Computed values

Q: What does r²SCAN give for C (Fd-3m) (-2.4% biaxial strain in the (110) plane)?
A: The cell volume per atom is 5 Å3/atom.
As measured, unstrained C (Fd-3m) has a volume of 5.67 Å³/atom (283 K, diffraction).

Q: What does rev-vdW-DF2 give for YGe$_2$ (P2$_1$/m, No. 11)?
A: The cell volume per atom is 22 Å3/atom.